Computed values

PET-OMat-S (machine-learned potential) gives GaHf2N (#194) a mean atomic volume of 15.6 Å^3/atom. LDA predicts that NbTaCSe2 (#12) has a mean atomic volume of 16.6 Å^3/atom. PET-MAD-S 1.6 (machine-learned potential) predicts that AuNaTe (#216) has a mean atomic volume of 24.9 Å^3/atom. In the lab, AuNaTe (P63/mmc) shows a volume of 25.54 Å³/atom (diffraction). r²SCAN-L predicts that ZnTiZr (#123) has a mean atomic volume of 18.3 Å^3/atom. optPBE-vdW predicts that Ca3SiO (#74) ((001) in-plane biaxial strain of +2%) has a mean atomic volume of 21.7 Å^3/atom. Experimentally, unstrained Ca3SiO (Pnma) has a volume of 20.98 Å³/atom (diffraction). LC-ωPBE predicts that In2Ga5P3As4 (R3m) has a mean atomic volume of 22.1 Å^3/atom. HSE06 predicts that Al3V2Nb (#12) has a mean atomic volume of 14.9 Å^3/atom. HSEsol gives RuCo2Ni2 (C2/m) (remark: doubtful) a mean atomic volume of 11.6 Å^3/atom. LDA gives AgPdTi4 (#65) a mean atomic volume of 15.6 Å^3/atom. HSE06 gives CuAg2 (#139) a mean atomic volume of 15.9 Å^3/atom. PBEsol predicts that SiO2 (Ama2) has a mean atomic volume of 15.5 Å^3/atom. As measured, SiO2 (P3121) has a volume of 12.56 Å³/atom (diffraction). vdW-DF2 gives AsGaO2S (P4mm) a mean atomic volume of 15.9 Å^3/atom.